DFT results

With DFT-PBEsol, we obtain for TiNiSi$_4$ (R-3m) (ε_[11-20] = -1.5%, uniaxial) a density of states within about 0.2 eV of the Fermi level of 0.350 states/eV per atom, an energy relative to the unstrained cell of 1.617 meV/atom and a uniaxial stress, positive in tension of -2.377 GPa.
Calculations on wurtzite BeTe (under biaxial strain of +1.2% in the (0001) plane) with HSE06+BSE yield a refractive index at 589 nm with excitons of 2.956. Measurements on unstrained BeTe (F-43m) find a refractive index of 2.65 (at 589 nm).
With DFT-r2SCAN, we obtain for Sr$_2$Cu$_2$HfSe$_5$ (C2/m) (remark: doubtful: the gap is so narrow that the bands may be inverted) a hole mass (harmonic mean over directions) of 0.473 m_e.
Calculations on ordered Ga$_{0.4}$Al$_{0.6}$P$_{0.8}$As$_{0.2}$ (Imm2) (+2.4% (010) biaxial strain, out-of-plane dimension fixed) with HISS yield a calculated smallest direct gap of 2.523 eV.
Calculations on Ti$_2$Cu$_4$Ni$_2$B (I4/mmm) with DFT-HSE06 yield an energy of formation of 0.07 eV per atom.
Calculations on TaWRu$_4$Rh$_2$ (C2/m) with DFT-r2SCAN yield a density of 14.20 g/cm³, a mean distance to the nearest neighbour of 2.719 Å, a lattice constant a of 9.429 Å, a lattice constant b of 5.438 Å, a lattice constant c of 5.446 Å and a β of the conventional cell of 125.2 °.
With DFT-PBEsol, we obtain for GaSe (Pnnm) a calculated smallest direct gap of 1.591 eV. Experimentally, GaSe (phase not stated) has a smallest direct gap of 2.11 eV (77 K, at zone centre, electroreflectance).
Calculations on zinc-blende InSb (F-43m) (under uniaxial strain of +2.4% in the [001] direction, other dimensions fixed) with PET-OMat-S (machine-learned potential) yield an energy relative to the unstrained cell of 3.065 meV/atom and a uniaxial stress, positive in tension of 1.117 GPa.
Calculations on ordered YScSe$_{1.5}$S$_{0.5}$ (Pm) (under biaxial strain of -3% in the (001) plane) with DFT-r2SCAN yield a density of states within about 0.2 eV of the Fermi level of 0.259 states/eV per atom, an energy relative to the unstrained cell of 18.39 meV/atom and a mean in-plane stress, positive in tension of -4.648 GPa.
Calculations on Ba$_2$N$_2$H (C2/c) (under biaxial strain of -1% in the (001) plane) with DFT-r2SCAN yield a volume of 20.5 Å³ per atom.
Calculations on La4N2S3 (C2/c) (+3% uniaxial strain along [010]) with DD-PBE0 yield a calculated smallest direct gap of 2.798 eV.
With DFT-PBEsol, we obtain for ordered SrGe$_{0.5}$Si$_{0.5}$N$_2$ (I-4) an elastic constant C13 of 93.82 GPa, an elastic constant C33 of 125.7 GPa, an elastic constant C44 of 83.87 GPa, a Poisson's ratio (Hill average) of 0.278, a longitudinal speed of sound in a polycrystal of 6.503 km/s and a transverse speed of sound in a polycrystal of 3.606 km/s.
Calculations on Zr2RuZn (P4/mmm) with DFT-PBEsol yield a lowest optical phonon at the zone centre (negative if imaginary) of 112.1 cm⁻¹, a resistivity from phonons at 300 K (in the basal plane) of 29.03 μΩ cm, a resistivity from phonons at 300 K (along c) of 31.42 μΩ cm, an electron-phonon coupling constant λ of 0.299 and an electrons' mean free path at 300 K of 7.265 nm.
With PBEsol+D3(BJ), we obtain for AuCuGa2Se4 (I-4) an energy of formation of -0.31 eV per atom.
With DFT-r2SCAN, we obtain for MgNbIrNi (F-43m) a volume of 14.8 Å³ per atom.
Calculations on Ag$_2$PbBr$_4$ (C2/m) (under biaxial strain of -0.75% in the (010) plane) with DFT-r2SCAN (remark: doubtful: it relaxed to a cell whose proportions differ from the given one's by over 8%) yield a volume of 31.4 Å³ per atom.
Calculations on MgOCl (C2/m) with MACE-MPA-0+D3(BJ) (machine-learned potential) (remark: without LO-TO splitting) yield a top optical phonon of 888 cm⁻¹.
Calculations on La$_6$Sb$_3$Se$_2$S (C2/m) (ε_[010] = +1.5%, uniaxial) with CHGNet 0.3.0 (machine-learned potential) yield a lowest optical phonon at the zone centre (negative if imaginary) of 31.05 cm⁻¹.
Calculations on AgBi$_2$AsS$_2$ (I-4m2) (pressure: 1 GPa) with MACE-MPA-0 (machine-learned potential) yield a volume of 27.1 Å³ per atom.
Calculations on AuAlS2 (C2/c) (+1.5% biaxial strain in the (001) plane) with PBEsol+D3 yield an energy relative to the unstrained cell of 3.535 meV/atom and a mean in-plane stress, positive in tension of 2.174 GPa.
With r2SCAN+rVV10, we obtain for Zr$_2$PdN (R-3m) (lattice fixed to that of Ti$_2$PdN) a density of states within about 0.2 eV of the Fermi level of 0.496 states/eV per atom and a mean Fermi velocity of 4.214 10⁵ m/s.
With DFT-r2SCAN, we obtain for NaMg$_2$InSe$_2$S$_2$ (Fmm2) a volume of 26.3 Å³ per atom.
Calculations on Ca3PBr3 (Pm-3m) with WC yield a mean electron mass of 0.41 electron masses.
With HSEsol, we obtain for trigonal BaSi$_2$ (under biaxial strain of +1.5% in the (10-10) plane) (remark: without LO-TO splitting) a top optical phonon of 419 cm⁻¹. As measured, BaSi2 (orthorhombic, Pnma) has a highest zone-centre phonon of 486 cm⁻¹ (film, Raman microscopy).